AgBiSTe in No. 160
functional: rSCAN
calculated lowest direct bandgap: 1.519 eV

CdInAlSe3Te in P1, +3.6% uniaxial strain along [100]
functional: r²SCAN+D3(BJ)-ATM
calculated lowest direct bandgap: 1.756 eV

Ag₂CuAsTe₄ in No. 82, +2% biaxial strain in the (110) plane
functional: HISS
remark: doubtful
calculated lowest direct bandgap: 0.530 eV

Cs₆OS₂ in No. 164
functional: LDA
calculated lowest direct bandgap: 1.905 eV

wurtzite InP in P63mc
functional: vdW-DF-cx
calculated lowest direct bandgap: 0.526 eV
observed: InP (P63mc): band gap 1.42 eV (nanostructure, 300 K, photoluminescence)

beta-cristobalite SiO₂ in No. 122, +2% uniaxial strain along [100]
functional: PBEsol
calculated lowest direct bandgap: 5.708 eV
observed: unstrained SiO2 (P42/mnm): optical gap 8.75 eV (single crystal, 290 K, optical absorption threshold)

SbOBr in No. 129
functional: HSE06+D3(BJ)
calculated lowest direct bandgap: 2.831 eV

ScSbO₃ in No. 160, on the lattice of InSbO3
functional: vdW-DF-C09
calculated lowest direct bandgap: 3.348 eV

BeO in F-43m, -3% biaxial strain in the (001) plane
functional: WC
calculated lowest direct bandgap: 7.510 eV
observed: unstrained BeO (P63mc): band gap 10.6 eV

Mg₂SiSe₄ in No. 121
functional: HSE06
calculated lowest direct bandgap: 3.888 eV
shear modulus (VRH average): 13.64 GPa
Young's modulus E in the Hill approximation: 35.76 GPa
elastic tensor component C11: 48.65 GPa
elastic tensor component C12: 19.43 GPa
elastic tensor component C13: 27.52 GPa

HfGeO4 in Pmmm
functional: HSE06
calculated lowest direct bandgap: 3.046 eV

WMoO6 in R3m, at 6 GPa
functional: AM05
calculated lowest direct bandgap: 2.079 eV

GaCl2I in C2/m
functional: rVV10
calculated lowest direct bandgap: 2.479 eV

ZnGa₂SnAs₄ in No. 121
functional: HSE06
calculated lowest direct bandgap: 0.976 eV

PtSnSeS₂ in No. 12, -2.25% biaxial strain in the (010) plane
functional: HSE06
calculated lowest direct bandgap: 2.039 eV

ordered WS₁.₂₅Se₀.₇₅ in No. 156
functional: HISS+SOC
calculated lowest direct bandgap: 0.684 eV

KTaF₆ in No. 166, on the lattice of TlTaF6
functional: GW (G0W0@HSE06)
calculated lowest direct bandgap: 11.62 eV

YGaAl₃N₅ in No. 44, +1.5% biaxial strain in the (100) plane
functional: PBE0
calculated lowest direct bandgap: 3.905 eV

LiBO2 in Cc
functional: evGW0@r²SCAN
calculated lowest direct bandgap: 8.554 eV
observed: LiBO2 (P21/c): optical gap 7.56 eV (vacuum-UV transmission cutoff)

RbY₂InS₄ in No. 187, +2% biaxial strain in the (11-20) plane
functional: TASK
calculated lowest direct bandgap: 3.366 eV

TiSiO4 in I-4, -1.5% biaxial strain in the (001) plane
functional: QSGW
remark: doubtful: the result may owe much to the strain of another method's geometry
calculated lowest direct bandgap: 9.051 eV

Cs₂Cu₂Cl₂IBr in No. 38
functional: DD-RSH-CAM
calculated lowest direct bandgap: 5.233 eV

Ag₂ZnSiS₄ in No. 121
functional: B3PW91
calculated lowest direct bandgap: 2.800 eV
observed: Ag2ZnSiS4 (Pc): optical gap 3.28 eV (at an unstated temperature, by diffuse reflectance spectroscopy)

4H-ZnS in P63mc, +3.6% biaxial strain in the (0001) plane, other dimensions held
functional: HSE06
calculated lowest direct bandgap: 3.103 eV
observed: unstrained ZnS (4H, P63mc): band gap 3.85 eV